First-principles data

Compound, Symmetry, System, Functional, Remark, Mean atomic volume [Å³ per atom], expt.
triclinic ordered SnS₁.₅Se₀.₅, "P1̄, #2", -, DFT-LDA, -, 22.3, -
triclinic C₁₄H₈CuP₆O₂, "P1̄, #2", 3 GPa, r2SCAN+D3(BJ), -, 11.1, -
triclinic Ge₆TeSe₃S₂, "P1, #1", -3% (001) biaxial strain, DFT (PBEsol), -, 21.1, -
tetragonal In₂CuPd₂, "I4/mmm, #139", -, PET-OMat-S (machine-learned potential), -, 17.4, -
orthorhombic NiCo₄, "Immm, #71", +1.6% (100) biaxial strain, EAM (force field), -, 11.9, -
rhombohedral RuLaBa₂O₆, "R3̄, #148", uniaxial strain ε = +2% along [0001], MACE-MPA-0+D3(BJ) (machine-learned potential), -, 15.9, unstrained RuLaBa2O6 (P-1): volume 15.59 Å³/atom (diffraction)
orthorhombic Ga₆Mn, "Cmcm, #63", -, DFT (PBEsol), -, 15.3, -
tetragonal CaRb₂Br₂I₂, "I4/mmm, #139", -, PET-MAD-S 1.6 (machine-learned potential), -, 42.3, -
monoclinic ordered Hf₂.₅Zr₀.₅S, "C2, #5", -, DFT (PBEsol), -, 20.3, -
SOI2, P21/m, -, rev-vdW-DF2, -, 29.4, -
rhombohedral MoWTaN₃, "R3, #146", uniaxial strain ε = +1.5% along [0001], MACE-MPA-0 (machine-learned potential), -, 10.4, -
orthorhombic Bi₂GeO₅, "Cmc2₁, #36", -2% (100) biaxial strain, PET-OMAD-S (machine-learned potential), -, 14.1, unstrained Bi2GeO5 (Cmc21): volume 14.46 Å³/atom (diffraction)
trigonal ordered Mg₀.₅Cd₀.₅S₀.₂₅Se₀.₇₅, "P3m1, #156", -, MACE-MPA-0 (machine-learned potential), -, 27.7, -
tetragonal Cu₂Ag₇, "I4/mmm, #139", -, r2SCAN meta-GGA, -, 16.0, -
vysotskite (PdS), P42/m, -1.2% uniaxial strain along [100], SevenNet-l3i5 (machine-learned potential), -, 17.7, unstrained PdS (P42/m): volume 17.07 Å³/atom (diffraction)
tetragonal Al₄CoRu₃, "I4/mmm, #139", +1.5% (110) biaxial strain, DFT (PBEsol), -, 13.0, -
monoclinic MoTi, "C2/m, #12", -, optPBE-vdW, -, 16.1, -
orthorhombic Ir₂MgC₆, "Cmmm, #65", -, r2SCAN meta-GGA, -, 12.8, -
orthorhombic Sc₅Sb, "Cmmm, #65", -, DFT (PBEsol), -, 22.4, -
Zr4TlCdC2, P-6m2, -, r2SCAN meta-GGA, -, 18.5, -
tetragonal CuCo₂W, "I4/mmm, #139", 5 GPa, PET-OMat-S (machine-learned potential), -, 11.7, -
C6H8Cl6Cu2N4, P-1, -2.4% biaxial strain in the (001) plane, rVV10, not the ground state, 12.6, "unstrained C6H8Cl6Cu2N4 (P-1): volume 13.16 Å³/atom (293 K, diffraction)"
monoclinic Be₃MgGe₄P₈, "C2, #5", -, HSE06 hybrid DFT, -, 18.5, -
Li2MgSi, F-43m, -, PET-OMAD-S (machine-learned potential), -, 15.9, -
C10H12As2O4, P-1, -, HSE06+D3(BJ), -, 10.9, -
monoclinic Sn₅MgSe₆, "C2/m, #12", -, HSE06 hybrid DFT, -, 26.4, -
orthorhombic Al₄NiRu₃, "Cmmm, #65", -, r2SCAN meta-GGA, -, 12.9, -
orthorhombic ordered Si₂.₅Ge₀.₅C₂, "Imm2, #44", -, PET-MAD-S 1.6 (machine-learned potential), -, 11.9, -
orthorhombic NbScO₄, "Cmmm, #65", -, DFT-LDA, -, 11.5, -
Y5LiIn4, P4/mmm, -, r2SCAN meta-GGA, -, 26.2, -
monoclinic TiMoTe₄, "P2/m, #10", -, r2SCAN+rVV10, "doubtful: a missing or small moment may come from starting with too little spin, or none", 26.4, -
tetragonal AlIn₂AgLa, "I4̄m2, #119", -, r2SCAN meta-GGA, -, 24.2, -